Benchmark for Ho3Mn3Ga2Si (P-62m)

Volume: calculated: r2SCAN meta-GGA 19.66 Å³/atom | lab: 19.67 Å³/atom (diffraction)